When rhombohedral ordered Sc₀.₅Al₀.₅N (space group R3m) is calculated with DFT (LDA), the computed E_g is 2.9 eV.
We ran DFT (LDA) on FeBN2 (space group P-3m1) and found that its computed E_g is 0.0 eV.
When InMnBr3 (space group R3m) is calculated with DFT-PBEsol (remark: not the ground state), the computed E_g is 0.6 eV.
We ran PBE0@PBE on YLuTa2O8 (space group C2) and found that its computed E_g is 6.7 eV.
We ran GW (G0W0 from PBE) on cubic perovskite BaTiO₃ (uniaxial strain ∥ [110]: -2.4%) and found that its computed E_g is 3.0 eV. As measured, unstrained BaTiO3 (Pm-3m) has a band gap of 3.41 eV (thermal gap from high-temperature equilibrium conductivity (above 600 C), conductivity minimum vs PO2).
When rhombohedral lithium tantalum niobium oxide (Li₂TaNbO₆) (space group R3) (external pressure of 4 GPa) is calculated with DFT-PBEsol, the computed E_g is 3.6 eV.
We ran DFT (LDA) on ferroelectric LiTaO₃ (uniaxial strain ∥ [11-20]: -0.5%) and found that its computed E_g is 3.7 eV. Experiment gives unstrained LiTaO3 (R3c) a band gap of 4.7 eV.
When monoclinic GeSi₂ (space group Cm) (uniaxial strain ∥ [010]: -2%) is calculated with DFT-PBEsol (remark: doubtful: the gap is so narrow that the bands may be crossed or inverted), the computed E_g is 0.1 eV.
When Cd3SSeTe (space group P1) (Cm order with 71% unlike pairs) is calculated with DFT-PBE, the computed E_g is 0.4 eV.
When hexagonal lead zinc selenide (PbZnSe₂) (space group P6₃mc) is calculated with hybrid DFT (HSE06), the computed E_g is 1.0 eV.
We ran HSE06@PBE on scheelite HfGeO₄ (shear strain of +6.75% between the [100] and [001] directions) and found that its computed E_g is 6.2 eV.
When trigonal ordered W₀.₅Mo₀.₅Te₂ (space group P-3m1) (ε_biax = -0.8% in the (0001) plane) is calculated with HSE06@PBE, the computed E_g is 1.1 eV.
We ran hybrid DFT (HSE06) on Al2SeS (space group P-6m2) (on the lattice of Ga2SeS) and found that its computed E_g is 1.8 eV.
We ran DFT-PBEsol on orthorhombic GeF₂ (space group P2₁2₁2₁) and found that its computed E_g is 3.9 eV.
We ran DFT (LDA) on hexagonal manganese nickel phosphide (MnNiP) (space group P-62m) (under biaxial strain of +2.4% in the (10-10) plane, other dimensions fixed) and found that its computed E_g is 0.0 eV.
We ran BLYP on hexagonal Ta₂CN (space group P-6m2) and found that its computed E_g is 0.0 eV.
We ran DFT-PBEsol on TaNb4P5 (space group P-6m2) (+2% biaxial strain in the (0001) plane, other dimensions held) and found that its computed E_g is 0.0 eV.
We ran HSE06@PBE on rhombohedral zinc hafnium tin oxide (Zn₂HfSnO₆) (space group R3) (-1.5% [0001] uniaxial strain, lateral dimensions fixed) and found that its computed E_g is 4.4 eV.
We ran r2SCAN0 on Ca2ZrTiO6 (space group Fm-3m) (on the lattice of Sr2ZrTiO6) and found that its computed E_g is 5.0 eV.
We ran PBE+SOC on orthorhombic CuZn₃Sn₂ intermetallic (space group Pmm2) (ε_biax = +1.5% in the (100) plane) and found that its computed E_g is 0.0 eV.
We ran DFT-PBEsol on cubic Bi₄Si₃O₁₂ (space group I-43d) (uniaxial strain ∥ [001]: +0.8%) and found that its computed E_g is 4.0 eV. Experiment gives unstrained Bi4Si3O12 (I-43d) an optical gap of 4.35 eV (single crystal, transmission cut-off wavelength).
We ran DFT-PBEsol on monoclinic Al₄PAs₂Sb (space group Cm) (lattice parameters set to Ga₄PAs₂Sb values) and found that its computed E_g is 0.7 eV.
When tetragonal tin copper oxide (Sn₃CuO₄) (space group P4mm) (ε_biax = -1.6% in the (100) plane) is calculated with PBE+D3(BJ), the computed E_g is 0.0 eV.
When trigonal CdZnSSe (space group P3m1) is calculated with GW (G0W0 from LDA), the computed E_g is 1.2 eV. Measurements on Cd0.5Zn0.5S0.5Se0.5 (wurtzite, P63mc) find a band gap of 2.43 eV (film, 300 K, optical transmission).